First-principles data

Crystal  Symmetry  System  measured  Functional  Remark  Result
C3H5N3O8  Cmc21  at 2 GPa  -  r²SCAN+D3(BJ)  doubtful  mh* (harmonic average over directions) 5.125 m0
Na2LiSbS4  No. 82  lattice parameters set to Na2LiSbSe4 values  -  DFT (r2SCAN)  doubtful: it relaxed to a cell whose proportions differ from the given one's by over 8%  mh* (harmonic average over directions) 2.078 m0
In3Al2P3As2  No. 160  under an applied pressure of 1 GPa  -  DFT (r2SCAN)  -  mh* (harmonic average over directions) 0.235 m0
Li2CoCrO4  C2/m  -  -  DFT (PBEsol)  -  mh* (harmonic average over directions) 2.690 m0; maximum site-projected spin moment 2.586 μ_B
AgHF2  P63/mmc  +2.4% biaxial strain in the (0001) plane, other dimensions held  -  MS1  -  mh* (harmonic average over directions) 5.618 m0; E_strain 2.603 meV per atom; mean in-plane normal stress in the tension-positive convention 1.694 GPa
β-GaS  P63/mmc  +4.5% shear strain between [11-20] and [1-100]  -  r²SCAN+D3(BJ)  -  mh* (harmonic average over directions) 0.479 m0; E_strain 6.143 meV per atom; shear stress component 2.079 GPa
Pt2ZrTeSe5  No. 8  -  -  DFT (PBEsol)  -  mh* (harmonic average over directions) 0.686 m0
CaSbO3  R-3  -  -  DFT (PBEsol)  doubtful  mh* (harmonic average over directions) 1.350 m0
Ca2SnO4  No. 62  -  -  DFT (r2SCAN)  -  mh* (harmonic average over directions) 1.312 m0
ordered Hf0.25Ti0.75O2  No. 71  uniaxially strained by +0.8% along [100]  -  DFT (r2SCAN)  -  mh* (harmonic average over directions) 2.135 m0; E_strain 0.864 meV per atom; stress along the uniaxial loading direction (positive for tension) 3.149 GPa
CsTlZn2P2  No. 164  -  -  DFT (PBEsol)  doubtful: the gap is so narrow that the bands may be inverted  mh* (harmonic average over directions) 0.437 m0
Se  No. 15  -  Se (trigonal, P3121): hole mass = 1.4 m_e (density-of-states)  PBEsol+D3  -  mh* (harmonic average over directions) 0.458 m0
Cu2MnSnS4  Fmm2  -  Cu2MnSnS4 (I-42m): ordered moment = 4.28 μB (for Mn, at 2 K, by neutron diffraction, on a single crystal)  hybrid DFT (HSE06)  -  mh* (harmonic average over directions) 0.489 m0; maximum site-projected spin moment 4.463 μ_B
K5AgO2Se  No. 123  +2% [001] uniaxial strain, lateral dimensions fixed  -  r²SCAN+rVV10  doubtful  mh* (harmonic average over directions) 2.327 m0
CsRbMgI4  Cmmm  -  -  DFT (PBEsol)  doubtful  mh* (harmonic average over directions) 1.071 m0
C3H3N7S3  P-1  at 3 GPa  -  rVV10  doubtful: the cell isn't fully relaxed  mh* (harmonic average over directions) 2.174 m0
CuGa2PS2  I-4m2  +4.5% uniaxial strain along [001], other dimensions held  -  DFT (PBEsol)  -  mh* (harmonic average over directions) 0.216 m0
KCrTeO6  No. 149  under an applied pressure of 5 GPa  -  hybrid DFT (HSE06)  -  mh* (harmonic average over directions) 2.021 m0; maximum site-projected spin moment 1.164 μ_B
C8H12  No. 15  -  -  GLLB-SC  doubtful  mh* (harmonic average over directions) 5.131 m0
Cd4GeSiO8  No. 10  (010)-plane biaxial strain: +2.4%, cell clamped out of plane  -  DFT (r2SCAN)  doubtful: two programs disagree under PBEsol  mh* (harmonic average over directions) 2.409 m0
C2H8MgN2O4Se2  No. 14  under an applied pressure of 8 GPa  -  r²SCAN+rVV10  doubtful  mh* (harmonic average over directions) 6.482 m0
ordered In0.625Ga0.375Se  No. 156  -  -  DFT (LDA)  doubtful: the gap is so narrow that the bands may be inverted  mh* (harmonic average over directions) 0.281 m0
LiLuS2  R-3m  -1.5% biaxial strain in the (0001) plane  -  DFT (LDA)  -  mh* (harmonic average over directions) 0.557 m0; E_strain 4.616 meV per atom; mean in-plane normal stress in the tension-positive convention -2.452 GPa
YAlGaN3  No. 44  lattice parameters set to YScGaN3 values  -  DFT (r2SCAN)  -  mh* (harmonic average over directions) 0.528 m0